According to hybrid DFT (HSE06), monoclinic CuZnGaSe3 [No. 8] has a calculated band gap of 1.16 eV.
According to r2SCAN+U, monoclinic iron(III) niobate [No. 12] has a calculated band gap of 2.71 eV. In experiments on FeNbO4 (alloy, Pbcn), the band gap is 2.08 eV (photoelectrochemical spectral response).
At the DFT (r2SCAN) level, hexagonal Mn3Sn [No. 194] shows a calculated band gap of 0.00 eV. In experiments on it, the band gap is 0 eV (a metal, no gap).
At the DD-r2SCANH with spin-orbit coupling level, cubic cadmium indium sulfide [No. 227] shows a calculated band gap of 2.67 eV. In experiments on it, the band gap is 2.3 eV (thiospinel, powder, UV-vis/NIR diffuse reflectance).
At the DFT (r2SCAN) level, LaHoSiO4Te [Pbcm] (remark: 4f levels left out) shows a calculated band gap of 2.34 eV.
At the r2SCAN+rVV10 level, Hg3W8Se16 [P-3m1] shows a calculated band gap of 1.26 eV.
According to hybrid DFT (HSE06), triclinic Nb11Mo6ReO48 [No. 1] has a calculated band gap of 1.18 eV.
According to r2SCAN+rVV10, trigonal Li5InTe3 [No. 164] has a calculated band gap of 0.62 eV.
According to hybrid DFT (HSE06), monoclinic MoO2(TeO3) [No. 11] has a calculated band gap of 2.90 eV.
According to hybrid DFT (HSE06), cubic Sr3Sc2Si3O12 [No. 230] has a calculated band gap of 5.51 eV.
According to DFT (r2SCAN), trigonal KTi13Ta3C11O8 [No. 156] has a calculated band gap of 0.00 eV.
At the DFT (r2SCAN) level, MnFeAl4 [P4/mmm] shows a calculated band gap of 0.00 eV.
At the HSEsol level, monoclinic Mg16Ge16Sb31N [No. 3] shows a calculated band gap of 0.63 eV.
According to hybrid DFT (HSE06), trigonal RbTa(PO4)2 [No. 147] has a calculated band gap of 5.38 eV.
At the DFT (r2SCAN) level, hexagonal Ta2NbN3 [No. 174] shows a calculated band gap of 0.00 eV.
At the DFT (r2SCAN) level, tetragonal ScPd2 [No. 139] shows a calculated band gap of 0.00 eV.